Q: What does HSE06 give for Cs₃K₂AuSb₂ [R-3m]?
A: The calculated lowest direct band-gap energy E_dir is 2.011 eV.

Q: What does RS-DDH give for KTaO3 [Pm-3m] (started as P4mm)?
A: The calculated lowest direct band-gap energy E_dir is 4.548 eV.
When it is measured, the smallest direct gap is 4.15 eV (295 K, spectroscopic ellipsometry).

Task: estimate the HSE06+D3(BJ) result for ZnAsS₃ [C2/m] (fixed ZnPS₃ cell).
Answer: calculated lowest direct band-gap energy E_dir 2.766 eV

Q: What does B1WC give for LiVCoAl [F-43m] (-2.4% equibiaxial strain in (001))?
A: The calculated lowest direct band-gap energy E_dir is 1.468 eV, the energy relative to the unstrained structure is 13.51 meV atom⁻¹ and the mean in-plane stress σ_∥ (positive = tensile) is -7.857 GPa.